Compound, Symmetry, System, expt., Theory, Cell volume per atom [Å3/atom]
Mo2N, I41/amd, -0.5% biaxial strain in the (001) plane, unstrained Mo2N (I41/amd): volume 11.76 Å³/atom (diffraction), GGA-PBEsol, 12
ordered Hf0.25Zr0.75Si2, No. 38, -, -, PET-OMAD-S (machine-learned potential), 16
ZrHfSiO6, No. 3, pressurized to 2 GPa, -, GGA-PBEsol, 20
MgNiO2, No. 166, "biaxial ε∥ = -1.2%, (0001) plane", -, MACE-MPA-0 (machine-learned potential), 10
Au5CuSn6, No. 164, "biaxial ε∥ = -0.8%, (0001) plane", -, r²SCAN, 22
ScBiTi2O6, No. 123, -, -, GGA-PBEsol, 12
Au2CuIn3Sn6, No. 8, -, -, MACE-MPA-0 (machine-learned potential), 26
NaMgAs, P4/nmm, -0.5% uniaxial strain along [100], unstrained NaMgAs (P4/nmm): volume 23.18 Å³/atom (diffraction), PET-OMat-S+D3(BJ) (machine-learned potential), 22
HgF, No. 139, -, volume 18.25 Å³/atom (diffraction), r2SCAN+D3(BJ), 18
NaH6TeO6F, No. 146, -1.6% axial strain in the [0001] direction, -, PET-OMAD-S (machine-learned potential), 9
ordered NaTa0.5Nb0.5S3, No. 83, pressurized to 6 GPa, -, PET-OMAD-S (machine-learned potential), 19
CoNiB, No. 69, "biaxial ε∥ = -1.2%, (100) plane", -, SevenNet-0 (machine-learned potential), 9
WMoO5, No. 38, "biaxial ε∥ = +1.2%, (001) plane", -, GGA-PBEsol, 13
LiBiO3, No. 167, -, -, SevenNet-l3i5 (machine-learned potential), 13
ordered Hf0.75Ti0.25O2, No. 115, -, -, MACE-MPA-0 (machine-learned potential), 11
RuAsBr, No. 187, -, -, rev-vdW-DF2, 21